r2SCAN run on ordered LiBa₀.₅Sr₀.₅P (P-3m1, no. 164) finished: calculated VBM–CBM gap = 1.36 eV
HSEsol run on bismuth selenide iodide (Pnma, no. 62) finished: volume = 32.4 A^3/atom; vs experimental value: volume 32.34 Å³/atom (293 K, diffraction)
r2SCAN run on O₄RbScSi (R-3, no. 148) finished: ε_elec from r2SCAN = 2.82
r2SCAN run on CuGeLi (F-43m, no. 216) finished: total magnetic moment per atom = 0.00 μ_B/atom
r2SCAN+rVV10 run on ytterbium sesquioxide (Pmma, no. 51) finished: enthalpy of formation = -3.44 eV atom⁻¹; vs experimental value: Yb2O3 (cubic, Ia-3): formation enthalpy -1815 kJ/mol
PBE run on HgLi₂O₄Pd₂ (C2/m, no. 12) finished: enthalpy of formation = -0.90 eV atom⁻¹
r2SCAN run on H₄N₂Na₄ (Cm, no. 8) finished: enthalpy of formation = -0.28 eV atom⁻¹
PBE run on Y3Au3Sb4 (I-43d) finished: total magnetic moment per atom = 0.00 μ_B/atom
r2SCAN run on Li2HoSb (Fm-3m) finished: volume = 19.1 A^3/atom
r2SCAN run on MnRhSb (P4/nmm, no. 129) (remark: the magnetic order is undecided) finished: maximum magnetic moment on an individual atom = 4.12 μB, magnetisation μ_0M = 0.00 T, magnitude of the spin polarization at the Fermi level = 0.0 %, lowest energy among non-FM spin configurations, referenced to FM = 0.0 meV per magnetic atom; vs experimental value: MnRhSb (C1_b half-Heusler, F-43m): saturation moment per atom 1.21 μB
HSE06 run on F₆MgSn₂ (P3m1, no. 156) finished: calculated VBM–CBM gap = 5.12 eV
HSE06 run on C₄CuRbSr (Pmm2, no. 25) finished: calculated VBM–CBM gap = 1.63 eV